First-principles data

Task: estimate the r2SCAN meta-GGA result for Nb1 W1 (Cmmm).
Answer: density of electronic states g(E) within roughly 0.2 eV on either side of the Fermi level 0.659 states/eV per atom and mean magnitude of the group velocity on the Fermi surface 7.135 10⁵ m/s

Q: What does DFT (PBE) give for fct PtFe?
A: The density of electronic states g(E) within roughly 0.2 eV on either side of the Fermi level is 0.626 states/eV per atom, the mean magnitude of the group velocity on the Fermi surface is 5.194 10⁵ m/s, the near-EF spin polarization is -35.63 % and the largest local magnetic moment (spin contribution) is 2.900 μB.
Experiment gives it an ordered moment of 2.8 μB (for Fe, by neutron diffraction, on a bulk sample).

Q: What does DFT (PBE) give for the (100) face of Ga6 Ta1 Y1 (I4mm) (4.0 Å slab) (remark: doubtful: the cells may differ in a second way, such as a distortion that only some of them made, so their differences needn't come from the stated change)?
A: The density of electronic states g(E) within roughly 0.2 eV on either side of the Fermi level is 0.562 states/eV per atom.

Q: What does DFT-LDA give for a 2D form of Ga1 Sb1 Se2 Te1 (Cm) (1 monolayer)?
A: The density of electronic states g(E) within roughly 0.2 eV on either side of the Fermi level is 0.115 states/eV per atom.